1. ZnCd3Se4 (I-42m): MACE-MPA-0+D3(BJ) (machine-learned potential) (remark: doubtful: it relaxed to a cell whose proportions differ from the given one's by over 8%) energy of formation -0.46 eV/atom
2. 4H-PbI2, nanosheet, 2 layers: LDA ionization energy 6.20 eV
3. ε-SnCu3 (Pmmn): PBEsol volume 13.9 Å³/atom; vs lab value: volume 14.05 Å³/atom (diffraction)
4. GaAl2N3 (gallium aluminum nitride) (Cm), V_N (q = 0) defect (site 2 of 6), 36-atom cell, from the pure elements: SevenNet-l3i5+D3(BJ) (machine-learned potential) defect formation energy 6.84 eV
5. GaInCd2Sc2C4 (I-42m): PBE energy of formation 0.67 eV/atom
6. Cd3S2Se (P31m), V_S (q = 0) defect (site 2 of 2), 36-atom cell, from the pure elements: PW91 (remark: doubtful: it includes the strain energy of another functional's geometry) defect formation energy 2.02 eV
7. ordered Ge0.8Si0.2 (I-4m2), P_Si defect, 1 in 6: PBEsol substitution energy 0.51 eV
8. MnCoFeNi5 (P4/mmm): PET-OMat-S (machine-learned potential) energy of formation -0.02 eV/atom
9. Mn-Sn compound Mn3Sn (P63/mmc), (0001) slab, 6.4 Å film: PBEsol work function 4.54 eV
10. HgZn2Sn3P6 (P-4m2), Nb substituting for Sn (site 2 of 2), 1 in 6: PBE substitution energy 0.38 eV
11. Pb3C2Ge (P3m1): r2SCAN+rVV10 density of states within about 0.4 eV of the Fermi level 0.217 states/eV per atom
12. Al2Ga2GeO8 (C2/m), (001) slab, 22.9 Å film: r2SCAN surface energy 1.61 J/m2
13. Ga3Se2S (Cm): HSE06@PBE calculated band gap 1.76 eV
14. Fe2CoNi2 (I4/mmm), (110) surface, 7.0 Å film: r2SCAN (remark: doubtful: it includes the strain energy of another functional's geometry) surface energy 2.48 J/m2
15. AlInGa2O6 (aluminum indium gallium oxide) (R3), Hg_Al defect, 1 in 4: r2SCAN lattice constant a 5.128 Å, lattice constant c 13.69 Å, mean distance from the doped site to its 6 nearest neighbours 2.230 Å, change in volume per atom 3.079 %
16. ordered Mg0.5Cd0.5Se (I-42d), (110) slab, 8.5 Å film: PBEsol mean distance to the nearest neighbour 2.545 Å, distance between the film's outermost nuclei 6.851 Å, shortest distance between two atoms 2.511 Å